Calculated properties

SnCa2O4 (space group Pbam, #55), +2% equibiaxial strain in (100) | DFT (PBEsol) | mean atomic volume 13 Å^3/atom [measured: unstrained SnCa2O4 (Pbam): volume 13.02 Å³/atom (diffraction)]